DFT results

FeB-type hafnium monosilicide by DFT-PBEsol -> lattice constant a 6.840 Å, b 3.766 Å, c lattice constant 5.210 Å, density 10.22 g cm⁻³, average nearest-neighbor distance ⟨dNN⟩ 2.573 Å, shortest Hf–X distance (X any atom) 2.690 Å; vs lab value: a = 6.889, b = 3.772, c = 5.223 Å (diffraction, on the paper's own axes), density 10.27 g/cm³ (FeB type)
Pb2InVO6 [Pmm2], +2% biaxial strain in the (001) plane, other dimensions held by rev-vdW-DF2 -> energy difference ΔE with respect to the unstrained lattice 7.368 meV atom⁻¹, average in-plane stress (tensile positive) 4.211 GPa
Ba2ZrTiO6 [Pmm2], uniaxially strained by +1.6% along [100] by DFT-PBEsol (remark: doubtful) -> CBM effective mass 0.89 m_e
Ti2Ru2CN [I-4m2] by DFT (LDA) -> ΔEf -0.61 eV per atom
BiTe (bismuth monotelluride) [Fm-3m], (110) in-plane biaxial strain of +1% by PW91 -> N(E) within ~0.2 eV of EF 0.838 states/eV per atom
GaB3As2Sb2 [P3m1], uniaxially strained by -1.6% along [0001] by DFT-PBEsol -> cell volume per atom 17.7 Å^3/atom
cubic Rb2SiF6 [Fm-3m], +1% uniaxial strain along [001], other dimensions held by DFT-PBEsol -> theoretical E_gap 7.19 eV
Hf4Ti4Si5 [Cmmm], (001) in-plane biaxial strain of +1.5% by DFT-PBE -> N(E) within ~0.4 eV of EF 0.905 states/eV per atom, energy difference ΔE with respect to the unstrained lattice 4.189 meV atom⁻¹, average in-plane stress (tensile positive) 2.422 GPa
CoAl (cobalt monoaluminide) [R-3m], (0001) in-plane biaxial strain of +2% by DFT-PBEsol -> cell volume per atom 12.3 Å^3/atom
GeSi2N4 [Pm] by GFN1-xTB (tight binding) (remark: doubtful) -> CBM effective mass 1.32 m_e
o-Ni4B3 by DFT-PBEsol -> theoretical E_gap 0.00 eV
monoclinic barium bismuth oxide [C2/m], shear strain of +4.5% between the [010] and [001] directions by RPBE (remark: doubtful) -> N(E) within ~0.2 eV of EF 0.085 states/eV per atom
SnZnS2 [Pm], uniaxially strained by +1% along [100] by rVV10 -> longest Sn–X distance (X = first-shell neighbor) 2.697 Å, ⟨ε⊥⟩ -0.165 %
TiV4Si3 [I4/mcm] by DFT (LDA) (remark: doubtful: the average over energy may be far from the value at the Fermi level itself, and can even change the other way) -> N(E) within ~0.4 eV of EF 0.792 states/eV per atom
TiVO4 [P-421m], uniaxially strained by +2% along [110] by DFT-PBEsol -> cell volume per atom 10.1 Å^3/atom
AgCd2InS4 [Pmn21] by TPSS (remark: doubtful: it includes the strain energy of another functional's geometry) -> ΔEf -0.49 eV per atom
TiSnS3Se [P3m1] by rVV10 -> c44 7.76 GPa
TiSiC2 [P-4m2] by r²SCAN+rVV10 -> K0 195 GPa
HfTi2Si3C6 [P31m] by SCAN -> reciprocal of the direction-averaged inverse hole effective mass 1.253 m_e
CrOBr (chromium oxide bromide), freestanding sheet, ε_biax = -1.5% in plane by PBE+U -> CBM effective mass 1.04 m_e
Mn3Sn [P63/mmc], spins alternating (0001) planes by LAK -> total magnetic moment per atom 0.00 μ_B/atom
Sn3GeO8 [Pmmm], +1.5% shear strain between [001] and [010] by revPBE+D3 -> energy difference ΔE with respect to the unstrained lattice -0.363 meV atom⁻¹, shear stress -0.098 GPa
Mo2SSe3, freestanding sheet, +3% uniaxial strain along the shortest lattice vector by HSE06@PBE -> theoretical minimum direct energy gap 2.013 eV
SrIr2 [Fd-3m] by PBEsol+SOC -> N(E) within ~0.2 eV of EF 1.050 states/eV per atom